Simulation summary

## orthorhombic Ba3Tb2P4S16 in Pbcn
RPBE results
cell volume per atom: 28 Å3/atom
expt.: volume = 24.74 Å³/atom (293 K, diffraction)